Simulation summary

Crystal, Space group, System, Method, Result, expt.
Ge3Si5, R3m, -, PBEsol, a 3.900 Å; c lattice constant 38.17 Å, -
Y2ScGaN4, R3m, -, PBEsol, a 3.288 Å; c lattice constant 31.43 Å, -
Ag9In2Sn, P-3m1, "Hg replacing In, doped with 16.7% mercury", PBEsol, a 5.861 Å; c lattice constant 7.201 Å; average nearest-neighbor distance at the 12-coordinate dopant site 2.937 Å; change in cell volume per atom -0.174 %, -
HfSTe, P3m1, -, PBE+D3(BJ), a 3.734 Å; c lattice constant 6.242 Å; density 7.449 g/cc; ⟨dNN⟩ 2.647 Å; average spacing between adjacent layers 6.242 Å, -
AgCuIn4, I422, -, PBEsol, a 6.759 Å; c lattice constant 5.343 Å; density 8.581 g/cc; ⟨dNN⟩ 2.808 Å; minimum interatomic distance 2.671 Å, -
vacancy-ordered double perovskite rubidium hexachlorostannate(IV), Fm-3m, -, PBE, a 10.45 Å; density 2.928 g/cc; ⟨dNN⟩ 2.745 Å; mean Cl NN distance 2.473 Å, "a = 10.02 Å (single crystal, 105 K, single-crystal X-ray diffraction)"
CuAu-ordered copper indium disulfide, P-4m2, "Ni replacing Cu, 1 out of 8", PBEsol, a 3.890 Å; c lattice constant 5.467 Å; average nearest-neighbor distance at the 4-coordinate dopant site 2.214 Å; change in cell volume per atom -0.406 %, -
Ba2RuSnO6, P4/mmm, -, PBEsol, a 4.012 Å; c lattice constant 8.234 Å, -
InS (indium(II) sulfide), -, two-dimensional crystal, PBE, a 3.949 Å; cell length b 11.06 Å; ⟨dNN⟩ 2.548 Å; thickness t measured between outermost atomic centres 3.123 Å; avg. distance from S to its 3 NNs 2.565 Å, -
Cs2PdI6, Fm-3m, -, PBEsol, a 11.18 Å, "a = 11.332 Å (single crystal, single-crystal X-ray diffraction)"
Ga8Te2Se3S3, P3m1, -, PBE+D3(BJ), a 3.792 Å; c lattice constant 31.70 Å; density 4.822 g/cc; ⟨dNN⟩ 2.454 Å; avg. distance from Ga to its 4 NNs 2.472 Å, -
β-indium(II) selenide, P6_3/mmc, -, PBE+D3(BJ), a 4.033 Å; c lattice constant 16.77 Å, "a = 4, c = 16.62 Å (β, exfoliated flakes, X-ray diffraction)"
Si2CGe, R3m, -, PBEsol, a 3.406 Å; c lattice constant 35.57 Å; density 3.926 g/cc; ⟨dNN⟩ 2.054 Å; minimum interatomic distance 1.888 Å, -
In2GaAlN4, P3m1, "Zn substituting for Al, 1 in 4", PBE, a 3.375 Å; c lattice constant 11.07 Å; average nearest-neighbor distance at the 4-coordinate dopant site 2.100 Å; change in cell volume per atom 0.858 %, -
TiSe (titanium(II) selenide), Pnma, -, PBEsol, a 6.400 Å; cell length b 3.411 Å; c lattice constant 6.175 Å; density 6.249 g/cc, "a = 6.462, b = 3.494, c = 6.222 Å (X-ray diffraction, on the paper's own axes)"
BP, P63/mmc, -, rVV10, a 3.219 Å; c lattice constant 7.401 Å; density 2.090 g/cc; ⟨dNN⟩ 1.858 Å; average spacing between adjacent layers 3.701 Å, "BP (cubic, F-43m): density 2.97 g/cm³ (theoretical density)"
InGaAlN3, P3m1, -, PBEsol, a 3.259 Å; c lattice constant 8.082 Å; density 5.665 g/cc; ⟨dNN⟩ 1.949 Å; minimum interatomic distance 1.861 Å, -
SrPd2Ge2, I4/mmm, "As replacing Ge, 1 out of 10", r²SCAN, a 4.404 Å; c lattice constant 10.27 Å; average nearest-neighbor distance at the 5-coordinate dopant site 2.595 Å; change in cell volume per atom 0.040 %, -
In3Ga2P2As3, R3m, -, r²SCAN, a 4.134 Å; c lattice constant 50.90 Å, -
rock-salt strontium monotelluride, -, -, PBEsol, a 6.609 Å; density 4.953 g/cc; ⟨dNN⟩ 3.304 Å; minimum interatomic distance 3.304 Å, "a = 6.659 Å (rock-salt (B1)), density 4.83 g/cm³ (rock-salt)"
HfSn3S8, R-3m, "Sb replacing Sn, 1 out of 6", r²SCAN, a 7.401 Å; c lattice constant 18.04 Å; average nearest-neighbor distance at the 6-coordinate dopant site 2.620 Å; change in cell volume per atom 0.498 %, -
MgB2TiO6, R-3, -, PBE, a 4.684 Å; c lattice constant 14.76 Å, -
HgAl2S4, P-42m, "Cl replacing S, doped with 12.5% chlorine", PBE, a 5.221 Å; c lattice constant 6.405 Å; average nearest-neighbor distance at the 3-coordinate dopant site 2.697 Å; change in cell volume per atom 7.327 %, -
Hf3TiN4, P-1, "vanadium replacing Hf (site 2 of 2), in-plane biaxial strain of +1.5%, (010) orientation (pseudocubic {110}), 1-in-12 substitution", PBE, a 3.124 Å; cell length b 5.551 Å; c lattice constant 5.588 Å; average nearest-neighbor distance at the 6-coordinate dopant site 2.238 Å; change in cell volume per atom -0.664 %, -
Ge5Si2C, P3m1, "In replacing Ge (site 4 of 5), doped with 20% indium", PBEsol, a 3.757 Å; c lattice constant 13.22 Å; mean distance between the dopant and the closest atom 2.188 Å; change in cell volume per atom 4.056 %, -
Al4HfTiO10, Amm2, "N replacing O (next to 2 Al and 2 Hf), doped with 5% nitrogen", r²SCAN, a 9.925 Å; cell length b 3.648 Å; c lattice constant 9.365 Å; average nearest-neighbor distance at the 4-coordinate dopant site 2.105 Å; change in cell volume per atom 0.369 %, -
MoCrB4, R-3m, "P replacing B (site 4 of 4), doped with 12.5% phosphorus", PBE, a 2.944 Å; c lattice constant 44.86 Å; average nearest-neighbor distance at the 3-coordinate dopant site 1.925 Å; change in cell volume per atom 9.617 %, -
mitrofanovite Pt3Te4, -, "P replacing Te (site 2 of 2), 1 out of 16", PBE+D3(BJ), a 3.979 Å; c lattice constant 34.74 Å; average nearest-neighbor distance at the 3-coordinate dopant site 2.451 Å; change in cell volume per atom -1.419 %, -
TiO2, Pnma, "Er substituting for Ti, 1 in 8", PBEsol, a 6.036 Å; cell length b 3.781 Å; c lattice constant 9.090 Å; average nearest-neighbor distance at the 5-coordinate dopant site 2.089 Å; change in cell volume per atom 4.818 %, -
Na3Hg, I4/mmm, "Lu substituting for Na (next to 4 Hg and 4 Na), 1 in 24", PBEsol, a 5.362 Å; c lattice constant 7.578 Å; average nearest-neighbor distance at the 8-coordinate dopant site 3.226 Å; change in cell volume per atom -0.793 %, -
SnSi3, R3, -, PBE, a 7.017 Å; c lattice constant 20.05 Å, -
MgHf2N3I, P4/mmm, "Zn replacing Mg, 1 out of 4", PBE, a 3.170 Å; c lattice constant 10.60 Å; average nearest-neighbor distance at the 6-coordinate dopant site 2.259 Å; change in cell volume per atom -0.084 %, -